* trigonal CuAuBr6 (P3, no. 143): GGA-PBEsol formation energy per atom -0.23 eV atom⁻¹
* Co2CuIn4 (C2/m): GGA-PBEsol magnetic moment per atom 0.28 μB/atom
* Hf2SnO (Fdd2), at 6 GPa: MS-PBEl near-Fermi-level density of states (DOS, window half-width ≈ 0.2 eV) 0.266 states/eV per atom
* monoclinic AlIn2F6 (C2/m, no. 12): mBEEF (remark: doubtful: the result may have an error that comes from the set-up or the analysis) optical reflectance for 589 nm light 4.982 %, refractive index n (λ = 589 nm) 0.646, 589 nm extinction coefficient 0.100
* Mn2AlGa (P4/mmm): v2-sregTM near-Fermi-level density of states (DOS, window half-width ≈ 0.2 eV) 0.777 states/eV per atom, mean Fermi speed 2.759 10⁵ m/s, spin polarization near the Fermi level -74.20 %, maximum atom-resolved spin moment 1.881 μB
* rhombohedral B5P2AsSb2 (R3m, no. 160), R3m order with 12% unlike pairs: GGA-PBEsol formation energy per atom 0.10 eV atom⁻¹
* tetragonal Au3Ta (I4/mmm, no. 139): HSE C13 191.3 GPa, C33 226.3 GPa, C44 109.6 GPa, isotropic Poisson ratio (VRH) 0.377, polycrystalline longitudinal elastic wave velocity v_l 3.808 km/s, transverse sound velocity v_t of the polycrystalline aggregate 1.690 km/s
* BaSiO3 (R-3m), +1.5% biaxial strain in the (0001) plane: LDA calculated min. direct gap 3.430 eV
* orthorhombic AsO2 (arsenic dioxide) (Pmna, no. 53): r2SCAN+D4 near-Fermi-level density of states (DOS, window half-width ≈ 0.4 eV) 0.023 states/eV per atom
* C11H17NO3 (P1), at 4 GPa: HSE06+D3(BJ) (remark: doubtful: the cell isn't fully relaxed) average volume per atom 6.9 Å³/atom [measured: C11H17NO3 (P1) at ambient pressure: volume = 8.79 Å³/atom (150 K, diffraction)]
* triclinic Li4H16PN3C4O12 (P1, no. 1): rVV10 (remark: doubtful: it relaxed to a cell whose proportions differ from the given one's by over 8%) hole effective mass (harmonic mean over directions) 6.907 m0
* tetragonal FeMnSe2 (P-4m2, no. 115), +3% uniaxial strain along [001]: rev-vdW-DF2 magnetic moment per atom 0.79 μB/atom
* rhombohedral Ni3PtBa2 (R-3m, no. 166): MACE-MPA-0 (machine-learned potential) Hill shear modulus 21.68 GPa, VRH Young's modulus 58.98 GPa, C11 96.13 GPa, C12 48.52 GPa, C13 56.89 GPa, C33 123.4 GPa
* orthorhombic AuFeZr2 (Pmc2_1, no. 26): PET-OMat-S (machine-learned potential) lowest zone-center optical phonon frequency (negative if imaginary) 77.36 cm⁻¹
* cubic Fe3CaO4 (Pm-3m, no. 221), spins 120° order: HSE (remark: doubtful) calculated electronic band gap 2.40 eV
* monoclinic In2Ru8TiSc5 (P2/m, no. 10): MACE-MPA-0 (machine-learned potential) formation energy per atom -0.44 eV atom⁻¹
* tetragonal PdIr4Nb5 (P4/mmm, no. 123): WC near-Fermi-level density of states (DOS, window half-width ≈ 0.2 eV) 0.827 states/eV per atom
* hexagonal Pd3Co (P6_3/mmc, no. 194): GGA-PBEsol near-Fermi-level density of states (DOS, window half-width ≈ 0.2 eV) 1.374 states/eV per atom, spin polarization near the Fermi level -73.19 %, Hill shear modulus 55.77 GPa, VRH Young's modulus 153.4 GPa, C11 295.0 GPa, C12 168.4 GPa
* Ba3CaS4 (P4/mmm): HSEsol calculated min. direct gap 2.933 eV
* cubic Pd6Mg2B (Fm-3m, no. 225): GGA-PBEsol bulk elastic modulus 160 GPa
* LuNi6Se8 (Fm-3m): HSE average volume per atom 24.1 Å³/atom
* hexagonal Al3NiNb2 (P6_3/mmc, no. 194), +1.2% biaxial strain in the (10-10) plane: AM05 near-Fermi-level density of states (DOS, window half-width ≈ 0.4 eV) 0.525 states/eV per atom
* cubic silver phosphate, -1.6% uniaxial strain along [001]: sX-LDA strong-absorption onset (α = 10 μm⁻¹) 4.950 eV, optical reflectance for 589 nm light 10.22 %, refractive index n (λ = 589 nm) 1.939, 589 nm extinction coefficient 0.022, refractive index n (λ = 193 nm) 2.320, 193 nm extinction coefficient 0.484 [measured: unstrained Ag3PO4 (cubic H2_1, P-43n): refractive index = 1.975 (at 589 nm)]
* monoclinic VMo3S2Se6 (Pm, no. 6): vdW-DF-C09 near-Fermi-level density of states (DOS, window half-width ≈ 0.4 eV) 0.313 states/eV per atom